Relaxed structures from a DFT study of Al on Ta's site in SrBi2Ta2O9 (Cmc21)

They can include metastable forms and reference structures, such as a clean host or a free molecule. Learned potentials proposed many of the starting structures, and made any amorphous part.

A periodic cell (AlBi36O162Sr18Ta35, charge -2), relaxed in r2SCAN:
252
Lattice="12.5713 8.3291 0 12.5713 -8.3291 0 0 0 -16.6749" pbc="T T T"
Bi 7.519 -1.203 -16.295
Bi 17.6 -1.224 -16.299
Bi 20.13 1.562 -16.269
Bi 7.473 4.288 -16.294
Bi 17.591 4.345 -16.285
Bi 4.83 1.54 -16.098
O 10.442 -2.684 -15.525
O 14.686 -2.703 -15.493
O 23.028 0.082 -15.524
O 14.688 2.848 -15.504
O 10.463 2.861 -15.519
O 10.872 -5.484 -15.395
O 14.294 -5.528 -15.375
O 2.103 0.092 -15.435
O 10.888 0.057 -15.391
O 14.257 0.051 -15.397
O 10.885 5.614 -15.387
O 14.264 5.598 -15.393
O 6.297 -2.69 -15.098
O 18.823 -2.685 -15.118
O 6.243 0.078 -15.068
O 18.866 0.093 -15.105
O 6.239 2.848 -15.067
O 18.844 2.873 -15.103
O 12.559 -7.142 -14.055
O 12.57 -1.651 -14.071
O 8.631 -0.98 -14.088
O 16.512 -0.982 -14.106
O 3.885 1.795 -14.101
O 21.212 1.794 -14.135
O 12.574 3.912 -14.074
O 8.624 4.537 -14.089
O 16.52 4.545 -14.1
Ta 10.513 -6.931 -14.005
Al 14.608 -6.899 -14.009
Sr 12.597 -4.2 -13.978
Ta 10.475 -1.376 -14.003
Ta 14.668 -1.376 -13.999
Sr 12.572 1.405 -13.982
Ta 10.476 4.185 -14.006
Ta 14.667 4.186 -14.003
Sr 12.608 7.008 -13.987
Bi 17.454 -4.474 -13.499
Bi 7.548 -4.35 -13.516
Bi 5.02 -1.552 -13.509
Bi 20.081 -1.616 -13.518
Bi 7.531 1.208 -13.514
Bi 17.595 1.205 -13.521
O 10.438 -2.855 -12.735
O 14.704 -2.826 -12.702
O 23.017 -0.085 -12.737
O 2.077 -0.004 -12.714
O 10.459 2.695 -12.74
O 14.686 2.71 -12.724
O 10.845 -5.602 -12.604
O 14.297 -5.593 -12.645
O 10.891 -0.056 -12.611
O 14.251 -0.039 -12.623
O 10.884 5.5 -12.615
O 14.268 5.516 -12.626
O 6.302 -2.868 -12.319
O 18.814 -2.879 -12.295
O 6.275 -0.101 -12.307
O 18.862 -0.099 -12.329
O 6.263 2.657 -12.306
O 18.843 2.678 -12.327
Sr 12.607 -6.951 -11.271
O 16.524 -4.578 -11.276
O 8.612 -4.548 -11.31
Ta 14.654 -4.256 -11.285
O 12.555 -3.927 -11.306
O 3.955 -1.757 -11.34
O 21.194 -1.797 -11.32
Ta 2.108 -1.311 -11.314
O 8.631 0.998 -11.327
O 16.515 0.996 -11.338
O 12.573 1.649 -11.293
O 12.562 7.181 -11.281
Ta 10.464 -4.179 -11.223
Sr 12.586 -1.415 -11.204
Ta 10.481 1.379 -11.227
Ta 14.67 1.377 -11.226
Sr 12.591 4.181 -11.202
Ta 10.467 6.928 -11.23
Bi 17.606 -1.238 -10.758
Bi 7.509 4.332 -10.767
Bi 7.549 -1.217 -10.739
Bi 5.011 1.538 -10.728
Bi 20.106 1.56 -10.738
Bi 17.595 4.356 -10.742
O 10.454 -2.693 -9.956
O 23.011 0.078 -9.959
O 10.451 2.856 -9.956
O 14.655 -2.725 -9.941
O 2.115 0.061 -9.913
O 14.699 2.841 -9.945
O 14.286 5.604 -9.854
O 10.879 -5.498 -9.833
O 14.247 -5.517 -9.832
O 14.265 0.046 -9.846
O 10.885 0.057 -9.834
O 10.869 5.606 -9.833
O 18.871 0.079 -9.553
O 6.301 -2.683 -9.544
O 18.834 -2.698 -9.535
O 6.277 0.082 -9.536
O 6.289 2.854 -9.54
O 18.836 2.868 -9.55
O 16.523 -1.012 -8.55
O 21.197 1.778 -8.55
O 12.564 -7.195 -8.512
Ta 10.479 -6.93 -8.454
O 12.565 -1.631 -8.509
Ta 14.677 -1.401 -8.475
O 8.629 -0.994 -8.547
O 3.94 1.778 -8.529
O 12.571 3.925 -8.527
Ta 14.674 4.215 -8.48
O 8.623 4.55 -8.53
O 16.534 4.552 -8.539
Sr 12.592 6.946 -8.456
Ta 14.662 -6.928 -8.445
Sr 12.581 -4.149 -8.438
Ta 10.479 -1.372 -8.445
Sr 12.592 1.404 -8.422
Ta 10.47 4.181 -8.449
Bi 7.539 -4.351 -7.96
Bi 17.596 -4.348 -7.968
Bi 5.033 -1.571 -7.955
Bi 20.113 -1.581 -7.96
Bi 7.54 1.21 -7.96
Bi 17.594 1.195 -7.96
O 10.45 -2.858 -7.18
O 14.685 -2.846 -7.157
O 23.025 -0.08 -7.178
O 10.461 2.696 -7.178
O 14.674 2.72 -7.173
O 10.88 -5.608 -7.056
O 14.251 -5.598 -7.056
O 2.111 -0.057 -7.143
O 10.875 -0.054 -7.051
O 14.276 -0.049 -7.072
O 10.886 5.498 -7.055
O 14.27 5.514 -7.061
O 6.303 -2.874 -6.763
O 18.838 -2.875 -6.763
O 6.271 -0.091 -6.762
O 18.872 -0.103 -6.768
O 6.299 2.683 -6.765
O 18.845 2.671 -6.771
O 8.629 -4.557 -5.769
O 16.513 -4.557 -5.771
O 3.947 -1.776 -5.765
O 21.203 -1.78 -5.772
O 8.626 1.007 -5.767
O 16.529 1.011 -5.779
Ta 10.479 -4.176 -5.669
Ta 14.668 -4.178 -5.667
O 12.57 -3.912 -5.739
Ta 10.476 1.379 -5.67
Ta 14.676 1.382 -5.679
O 12.57 1.628 -5.741
Sr 12.591 4.149 -5.652
Ta 10.479 6.928 -5.67
Ta 14.669 6.929 -5.665
O 12.574 7.187 -5.738
Sr 12.571 -6.954 -5.647
Sr 12.594 -1.387 -5.65
Bi 7.539 -1.203 -5.157
Bi 17.597 -1.209 -5.172
Bi 5.024 1.564 -5.181
Bi 20.115 1.565 -5.183
Bi 7.529 4.338 -5.175
Bi 17.594 4.342 -5.171
O 10.46 -2.694 -4.403
O 14.69 -2.712 -4.381
O 2.114 0.061 -4.37
O 23.028 0.084 -4.404
O 14.677 2.846 -4.388
O 10.464 2.862 -4.401
O 10.884 -5.495 -4.273
O 14.259 -5.507 -4.279
O 14.282 0.049 -4.286
O 10.88 0.059 -4.275
O 10.885 5.611 -4.272
O 14.266 5.599 -4.28
O 6.291 -2.677 -3.978
O 18.844 -2.674 -3.988
O 6.259 0.1 -3.979
O 18.87 0.1 -3.988
O 6.285 2.872 -3.987
O 18.848 2.873 -3.991
O 12.573 -7.191 -2.962
O 12.578 -1.629 -2.966
O 8.631 -1.019 -3.001
O 16.524 -1.004 -2.984
O 3.942 1.773 -2.998
O 21.203 1.778 -2.991
O 16.53 4.531 -3.001
O 8.629 4.553 -2.987
Ta 10.479 -6.929 -2.884
Ta 14.665 -6.927 -2.881
Sr 12.583 -4.148 -2.854
Ta 10.476 -1.372 -2.893
Ta 14.676 -1.392 -2.87
Sr 12.592 1.4 -2.877
O 12.574 3.922 -2.949
Ta 10.479 4.179 -2.889
Ta 14.675 4.197 -2.866
Sr 12.592 6.947 -2.842
Bi 17.573 -4.371 -2.361
Bi 7.535 -4.346 -2.395
Bi 5.023 -1.557 -2.378
Bi 20.109 -1.577 -2.392
Bi 7.504 1.239 -2.355
Bi 17.6 1.209 -2.393
O 10.47 -2.86 -1.626
O 14.681 -2.841 -1.592
O 2.12 -0.053 -1.586
O 23.026 -0.091 -1.628
O 10.45 2.692 -1.625
O 14.687 2.703 -1.608
O 10.885 -5.613 -1.491
O 14.266 -5.595 -1.501
O 10.88 -0.057 -1.494
O 14.264 -0.044 -1.5
O 10.886 5.495 -1.493
O 14.303 5.513 -1.494
O 6.288 -2.883 -1.197
O 18.83 -2.872 -1.2
O 6.29 -0.141 -1.219
O 18.864 -0.107 -1.21
O 6.289 2.695 -1.19
O 18.844 2.675 -1.207
O 8.624 -4.553 -0.215
O 16.521 -4.558 -0.184
O 12.571 -3.922 -0.166
O 21.201 -1.787 -0.218
O 3.958 -1.741 -0.168
O 8.626 1.007 -0.192
O 16.517 1.009 -0.212
O 12.572 1.644 -0.185
O 12.58 7.19 -0.176
Ta 10.472 -4.175 -0.108
Sr 12.584 -1.407 -0.087
Ta 10.48 1.379 -0.109
Ta 14.669 1.377 -0.108
Sr 12.593 4.173 -0.087
Ta 10.468 6.925 -0.108
Sr 12.601 -6.946 -0.035
Ta 14.656 -4.227 -0.044
Ta 2.111 -1.323 -0.029

A periodic cell (AlBi36O162Sr18Ta35), relaxed in r2SCAN:
252
Lattice="12.5713 8.3291 0 12.5713 -8.3291 0 0 0 -16.6749" pbc="T T T"
Bi 5.087 1.527 -16.495
Bi 7.558 -1.201 -16.28
Bi 17.583 -1.185 -16.297
Bi 20.107 1.57 -16.306
Bi 17.595 4.36 -16.316
Bi 7.509 4.349 -16.25
O 10.459 -2.699 -15.523
O 14.716 -2.749 -15.482
O 23.031 0.073 -15.521
O 10.454 2.847 -15.518
O 14.696 2.84 -15.501
O 14.339 -5.595 -15.4
O 10.852 -5.502 -15.4
O 10.908 0.045 -15.4
O 14.271 0.034 -15.411
O 2.155 0.067 -15.44
O 10.875 5.6 -15.399
O 14.268 5.594 -15.398
O 6.311 -2.693 -15.106
O 18.823 -2.67 -15.081
O 6.262 0.118 -15.14
O 18.868 0.11 -15.109
O 6.167 2.838 -15.092
O 18.84 2.887 -15.113
O 12.563 -7.135 -14.064
Al 14.397 -7.062 -14.106
O 12.597 -1.667 -14.083
O 8.637 -1.012 -14.139
O 16.528 -0.975 -14.128
O 21.184 1.765 -14.125
O 12.568 3.912 -14.089
O 8.615 4.534 -14.118
O 16.516 4.568 -14.101
Sr 12.625 -4.204 -14.024
Ta 10.49 -1.379 -14.019
Ta 14.68 -1.383 -14.016
Sr 12.585 1.398 -13.991
Ta 23.031 1.393 -14.021
Ta 10.473 4.171 -14.009
Ta 14.666 4.18 -14.005
Sr 12.556 6.955 -13.989
Bi 7.509 -4.321 -13.557
Bi 17.554 -4.253 -13.467
Bi 4.987 -1.577 -13.519
Bi 20.116 -1.541 -13.503
Bi 17.593 1.223 -13.515
Bi 7.49 1.251 -13.55
O 3.293 2.116 -13.286
O 1.955 -0.091 -12.764
O 23.017 -0.09 -12.752
O 14.582 -5.667 -12.694
O 10.501 -2.853 -12.729
O 14.777 -2.84 -12.718
O 10.46 2.693 -12.741
O 14.695 2.693 -12.737
O 10.836 -5.617 -12.617
O 10.892 -0.062 -12.625
O 14.267 -0.062 -12.623
O 10.864 5.496 -12.621
O 14.239 5.481 -12.615
O 6.235 -0.063 -12.353
O 6.245 2.687 -12.354
O 6.281 -2.864 -12.346
O 18.839 -2.842 -12.31
O 18.874 -0.076 -12.325
O 18.845 2.703 -12.327
O 12.7 -4.06 -11.451
O 3.933 -1.746 -11.402
O 8.632 -4.493 -11.265
O 21.179 -1.776 -11.333
Ta 2.083 -1.329 -11.321
O 8.627 0.997 -11.342
O 16.519 0.999 -11.336
O 12.577 1.639 -11.307
O 12.533 7.169 -11.251
Sr 12.624 -6.942 -11.247
O 16.585 -4.468 -11.236
Ta 10.466 -4.199 -11.249
Ta 14.723 -4.116 -11.173
Sr 12.579 -1.422 -11.223
Ta 10.474 1.37 -11.235
Ta 14.665 1.373 -11.232
Sr 12.571 4.169 -11.201
Ta 10.468 6.936 -11.228
Bi 7.525 -1.188 -10.766
Bi 4.999 1.595 -10.761
Bi 17.603 -1.193 -10.726
Bi 20.114 1.574 -10.733
Bi 17.595 4.346 -10.746
Bi 7.558 4.366 -10.71
O 10.626 -2.727 -9.968
O 2.124 0.078 -9.952
O 23.002 0.093 -9.972
O 10.449 2.843 -9.957
O 10.927 -5.497 -9.856
O 14.664 -2.684 -9.931
O 10.901 0.043 -9.851
O 14.689 2.837 -9.944
O 14.286 5.604 -9.856
O 14.306 -5.5 -9.847
O 14.266 0.043 -9.842
O 10.836 5.604 -9.838
O 6.285 -2.664 -9.566
O 6.268 0.106 -9.56
O 18.843 2.888 -9.555
O 18.846 -2.671 -9.531
O 18.883 0.112 -9.546
O 6.311 2.868 -9.541
O 8.648 -1.049 -8.62
O 16.528 -0.987 -8.552
O 21.216 1.814 -8.571
O 8.614 4.538 -8.554
O 12.577 -7.188 -8.537
Ta 10.493 -6.921 -8.461
O 12.6 -1.615 -8.479
Ta 10.496 -1.379 -8.46
Ta 2.111 1.399 -8.452
O 3.957 1.779 -8.516
O 12.557 3.934 -8.537
Ta 10.475 4.176 -8.451
Ta 14.677 4.215 -8.484
O 16.534 4.544 -8.537
Sr 12.585 6.946 -8.458
Sr 12.578 -4.145 -8.417
Ta 14.673 -1.335 -8.409
Sr 12.584 1.416 -8.426
Bi 7.553 -4.333 -7.973
Bi 17.606 -4.336 -7.972
Bi 5.029 -1.558 -7.978
Bi 7.527 1.229 -7.989
Bi 20.118 -1.554 -7.945
Bi 17.596 1.231 -7.95
O 10.457 -2.861 -7.193
O 14.715 -2.841 -7.168
O 2.114 -0.062 -7.162
O 23.029 -0.072 -7.19
O 10.462 2.695 -7.18
O 14.658 2.727 -7.169
O 10.889 -5.601 -7.064
O 14.259 -5.594 -7.068
O 10.867 -0.057 -7.065
O 14.285 -0.027 -7.05
O 10.872 5.498 -7.061
O 14.265 5.514 -7.066
O 6.303 -2.858 -6.775
O 18.844 -2.867 -6.761
O 6.285 -0.099 -6.782
O 18.871 -0.087 -6.767
O 6.306 2.68 -6.78
O 18.853 2.694 -6.774
O 16.525 -4.565 -5.767
O 8.63 -4.549 -5.779
O 3.949 -1.775 -5.771
O 21.202 -1.77 -5.775
O 8.624 1.006 -5.763
O 16.535 1.033 -5.784
Sr 12.576 -6.95 -5.653
Ta 10.479 -4.171 -5.672
Ta 14.676 -4.179 -5.673
O 12.577 -3.903 -5.741
Ta 10.47 1.377 -5.673
Ta 14.684 1.415 -5.651
O 12.575 1.628 -5.725
Sr 12.587 4.156 -5.658
Ta 10.484 6.932 -5.676
Ta 14.672 6.926 -5.674
O 12.57 7.19 -5.746
Sr 12.588 -1.377 -5.635
Bi 7.541 -1.213 -5.205
Bi 17.602 -1.199 -5.177
Bi 5.039 1.582 -5.191
Bi 20.118 1.576 -5.181
Bi 17.599 4.349 -5.2
Bi 7.555 4.353 -5.186
O 10.441 -2.686 -4.407
O 14.7 -2.711 -4.387
O 2.117 0.067 -4.383
O 23.02 0.088 -4.408
O 10.456 2.863 -4.405
O 14.705 2.87 -4.379
O 10.883 -5.491 -4.281
O 14.27 -5.509 -4.288
O 10.869 0.06 -4.277
O 14.303 0.059 -4.284
O 10.884 5.614 -4.28
O 14.264 5.609 -4.282
O 6.296 -2.674 -4.003
O 18.858 -2.666 -3.996
O 6.29 0.099 -4
O 18.873 0.104 -3.988
O 6.311 2.877 -3.998
O 18.841 2.88 -3.994
O 12.564 -7.191 -2.964
O 12.575 -1.623 -2.986
O 8.629 -0.984 -2.96
O 16.536 -1.022 -2.972
O 3.95 1.778 -2.97
O 21.198 1.793 -2.998
O 12.582 3.924 -2.959
O 8.635 4.561 -2.994
O 16.526 4.595 -2.986
Ta 10.475 -6.927 -2.897
Ta 14.674 -6.929 -2.893
Sr 12.588 -4.149 -2.86
Ta 10.484 -1.371 -2.892
Ta 14.684 -1.397 -2.869
Sr 12.592 1.396 -2.878
Ta 10.481 4.176 -2.897
Ta 14.67 4.212 -2.861
Sr 12.585 6.954 -2.857
Bi 7.574 1.19 -2.456
Bi 7.536 -4.335 -2.414
Bi 17.585 -4.304 -2.421
Bi 5.001 -1.59 -2.418
Bi 20.117 -1.573 -2.399
Bi 17.601 1.208 -2.405
O 10.49 -2.857 -1.624
O 14.655 -2.837 -1.587
O 2.111 -0.053 -1.589
O 23.014 -0.081 -1.62
O 10.465 2.696 -1.625
O 14.71 2.716 -1.607
O 10.878 -5.606 -1.502
O 14.247 -5.597 -1.52
O 10.902 -0.057 -1.5
O 14.268 -0.038 -1.512
O 10.889 5.504 -1.502
O 14.277 5.521 -1.491
O 6.293 -2.854 -1.222
O 18.848 -2.881 -1.216
O 18.879 -0.086 -1.209
O 6.251 -0.038 -1.21
O 6.293 2.669 -1.245
O 18.834 2.697 -1.214
O 16.528 -4.559 -0.301
O 8.62 -4.537 -0.221
O 3.952 -1.757 -0.218
O 21.195 -1.814 -0.192
O 8.642 0.984 -0.215
O 16.524 0.992 -0.208
O 12.585 1.646 -0.183
O 12.579 7.196 -0.162
Sr 12.566 -6.946 -0.097
Ta 14.676 -4.264 -0.055
Ta 10.471 -4.18 -0.116
O 12.582 -3.953 -0.14
Sr 12.603 -1.429 -0.102
Ta 10.486 1.372 -0.116
Ta 14.671 1.376 -0.115
Sr 12.586 4.164 -0.088
Ta 10.471 6.916 -0.117
Ta 2.108 -1.343 -0.048

A periodic cell (AlBi36O162Sr18Ta35, charge -1, atomic moments summing to 0.8 μB), relaxed in r2SCAN:
252
Lattice="12.5713 8.3291 0 12.5713 -8.3291 0 0 0 -16.6749" pbc="T T T"
Bi 7.53 -1.203 -16.292
Bi 17.59 -1.211 -16.303
Bi 4.995 1.566 -16.321
Bi 20.12 1.566 -16.279
Bi 7.517 4.323 -16.285
Bi 17.594 4.351 -16.285
O 10.438 -2.688 -15.527
O 14.713 -2.706 -15.499
O 23.035 0.083 -15.522
O 14.696 2.843 -15.499
O 10.463 2.862 -15.526
O 10.867 -5.489 -15.394
O 14.352 -5.537 -15.351
O 14.255 0.048 -15.404
O 2.071 0.077 -15.418
O 10.889 0.059 -15.397
O 10.89 5.615 -15.393
O 14.263 5.594 -15.399
O 6.305 -2.684 -15.096
O 18.821 -2.691 -15.103
O 6.25 0.102 -15.095
O 18.869 0.088 -15.106
O 6.258 2.855 -15.1
O 18.842 2.876 -15.106
O 12.562 -7.144 -14.059
O 12.571 -1.656 -14.088
O 8.633 -0.977 -14.103
O 16.516 -0.989 -14.108
O 21.203 1.779 -14.136
O 12.576 3.915 -14.077
O 8.627 4.547 -14.125
O 16.522 4.56 -14.106
Ta 10.498 -6.93 -14.008
Al 14.487 -6.933 -14.004
Sr 12.592 -4.197 -13.983
Ta 10.483 -1.377 -14.011
Ta 14.669 -1.378 -14.007
Sr 12.575 1.405 -13.991
O 3.802 1.785 -14.049
Ta 10.48 4.18 -14.013
Ta 14.669 4.187 -14.007
Sr 12.593 6.992 -13.992
Bi 7.544 -4.353 -13.516
Bi 17.58 -4.367 -13.474
Bi 5.019 -1.57 -13.516
Bi 20.097 -1.579 -13.527
Bi 7.552 1.196 -13.521
Bi 17.594 1.196 -13.512
O 10.441 -2.853 -12.741
O 14.691 -2.823 -12.713
O 23.018 -0.082 -12.742
O 2.076 -0.004 -12.717
O 10.453 2.695 -12.749
O 14.694 2.717 -12.72
O 10.841 -5.603 -12.61
O 14.271 -5.599 -12.645
O 10.9 -0.056 -12.621
O 14.252 -0.036 -12.632
O 10.877 5.501 -12.621
O 14.266 5.519 -12.632
O 6.297 -2.876 -12.326
O 18.834 -2.906 -12.346
O 6.275 -0.101 -12.326
O 18.865 -0.111 -12.329
O 6.283 2.648 -12.324
O 18.843 2.673 -12.325
O 3.95 -1.755 -11.358
O 8.612 -4.542 -11.31
O 16.535 -4.533 -11.331
Ta 14.657 -4.262 -11.305
O 12.557 -3.929 -11.309
O 21.189 -1.792 -11.336
Ta 2.106 -1.311 -11.318
O 8.637 0.986 -11.348
O 16.514 0.986 -11.336
O 12.574 1.655 -11.302
O 12.563 7.184 -11.287
Sr 12.59 -6.948 -11.249
Ta 10.464 -4.175 -11.228
Sr 12.588 -1.423 -11.213
Ta 10.486 1.376 -11.233
Ta 14.666 1.376 -11.23
Sr 12.59 4.185 -11.21
Ta 10.466 6.928 -11.233
Bi 7.55 -1.213 -10.741
Bi 17.582 -1.213 -10.724
Bi 5.029 1.548 -10.731
Bi 20.111 1.566 -10.731
Bi 7.552 4.334 -10.713
Bi 17.599 4.351 -10.743
O 10.458 -2.688 -9.962
O 23.01 0.082 -9.964
O 10.441 2.859 -9.969
O 14.654 -2.728 -9.947
O 14.256 0.042 -9.856
O 2.121 0.054 -9.913
O 14.699 2.834 -9.937
O 14.287 5.6 -9.861
O 10.876 -5.495 -9.838
O 14.276 -5.516 -9.845
O 10.889 0.058 -9.84
O 10.867 5.611 -9.84
O 18.846 -2.681 -9.55
O 6.298 -2.677 -9.549
O 6.282 0.096 -9.549
O 18.865 0.097 -9.548
O 6.299 2.864 -9.539
O 18.842 2.878 -9.549
O 8.628 -0.99 -8.555
O 16.521 -1.005 -8.577
O 8.625 4.549 -8.566
O 12.571 -7.186 -8.528
Ta 10.481 -6.928 -8.456
Sr 12.587 -4.155 -8.452
O 12.566 -1.63 -8.506
Ta 14.67 -1.407 -8.486
O 3.952 1.773 -8.533
O 21.199 1.782 -8.548
O 12.56 3.924 -8.537
Ta 10.484 4.176 -8.453
Ta 14.678 4.22 -8.486
O 16.535 4.55 -8.532
Sr 12.591 6.954 -8.463
Ta 14.672 -6.928 -8.449
Ta 10.479 -1.372 -8.45
Sr 12.597 1.401 -8.424
Bi 7.546 -4.343 -7.96
Bi 17.597 -4.349 -7.958
Bi 5.032 -1.569 -7.953
Bi 20.112 -1.562 -7.953
Bi 17.593 1.217 -7.953
Bi 7.552 1.205 -7.947
O 10.45 -2.856 -7.184
O 14.694 -2.839 -7.156
O 23.034 -0.077 -7.182
O 10.453 2.695 -7.184
O 14.66 2.73 -7.165
O 10.884 -5.605 -7.059
O 14.258 -5.592 -7.065
O 10.873 -0.053 -7.055
O 2.111 -0.048 -7.14
O 14.284 -0.044 -7.08
O 10.881 5.498 -7.06
O 14.263 5.521 -7.07
O 6.306 -2.868 -6.762
O 18.845 -2.877 -6.77
O 6.275 -0.095 -6.758
O 18.865 -0.098 -6.768
O 6.3 2.68 -6.76
O 18.851 2.676 -6.771
O 8.632 -4.558 -5.769
O 16.519 -4.561 -5.774
O 3.948 -1.777 -5.774
O 21.204 -1.776 -5.776
O 8.625 1.005 -5.768
O 16.535 1.022 -5.777
Sr 12.575 -6.951 -5.652
Ta 10.482 -4.174 -5.671
Ta 14.671 -4.178 -5.67
O 12.575 -3.91 -5.741
Sr 12.598 -1.385 -5.657
Ta 10.479 1.377 -5.671
Ta 14.678 1.383 -5.683
O 12.565 1.623 -5.74
Sr 12.595 4.149 -5.654
Ta 10.484 6.929 -5.671
Ta 14.669 6.928 -5.668
O 12.575 7.19 -5.739
Bi 7.538 -1.217 -5.165
Bi 17.592 -1.202 -5.17
Bi 5.035 1.566 -5.176
Bi 20.118 1.57 -5.18
Bi 7.542 4.342 -5.179
Bi 17.592 4.345 -5.171
O 10.453 -2.692 -4.401
O 14.696 -2.719 -4.377
O 2.122 0.057 -4.363
O 23.026 0.089 -4.405
O 14.672 2.84 -4.38
O 10.465 2.867 -4.408
O 10.89 -5.491 -4.274
O 14.267 -5.51 -4.282
O 14.287 0.042 -4.292
O 10.874 0.059 -4.273
O 10.888 5.615 -4.274
O 14.267 5.597 -4.286
O 6.287 -2.674 -3.977
O 18.848 -2.671 -3.993
O 6.272 0.095 -3.975
O 18.869 0.102 -3.986
O 6.3 2.874 -3.981
O 18.847 2.877 -3.991
O 12.576 -7.19 -2.961
O 12.579 -1.629 -2.974
O 8.63 -1.007 -2.973
O 16.527 -1.009 -2.983
O 3.948 1.785 -2.978
O 21.206 1.791 -2.992
O 16.532 4.548 -3.004
O 8.629 4.557 -2.994
Ta 10.482 -6.926 -2.887
Ta 14.67 -6.926 -2.881
Sr 12.589 -4.152 -2.855
Ta 10.483 -1.373 -2.892
Ta 14.676 -1.395 -2.872
Sr 12.598 1.401 -2.883
O 12.575 3.927 -2.945
Ta 10.479 4.178 -2.893
Ta 14.674 4.202 -2.864
Sr 12.595 6.949 -2.843
Bi 7.535 -4.342 -2.401
Bi 17.58 -4.342 -2.396
Bi 5.007 -1.565 -2.373
Bi 20.11 -1.572 -2.4
Bi 7.542 1.21 -2.395
Bi 17.598 1.211 -2.394
O 10.496 -2.86 -1.62
O 14.677 -2.842 -1.587
O 23.023 -0.083 -1.624
O 2.123 -0.044 -1.577
O 10.45 2.692 -1.632
O 14.699 2.709 -1.604
O 10.891 -5.609 -1.491
O 14.261 -5.594 -1.497
O 10.892 -0.058 -1.496
O 14.266 -0.043 -1.505
O 10.876 5.499 -1.495
O 14.305 5.518 -1.497
O 6.294 -2.863 -1.196
O 18.842 -2.881 -1.21
O 6.262 -0.086 -1.197
O 18.863 -0.104 -1.21
O 6.279 2.666 -1.205
O 18.839 2.685 -1.21
O 16.533 -4.563 -0.236
O 8.626 -4.55 -0.215
O 21.196 -1.783 -0.197
O 3.956 -1.733 -0.172
O 8.631 1.003 -0.212
O 16.52 0.994 -0.207
O 12.576 1.649 -0.187
O 12.58 7.19 -0.185
Ta 10.47 -4.179 -0.11
O 12.592 -3.944 -0.131
Sr 12.588 -1.417 -0.092
Ta 10.484 1.376 -0.117
Ta 14.67 1.376 -0.111
Sr 12.595 4.177 -0.093
Ta 10.471 6.925 -0.112
Sr 12.596 -6.945 -0.048
Ta 14.673 -4.233 -0.048
Ta 2.107 -1.316 -0.023
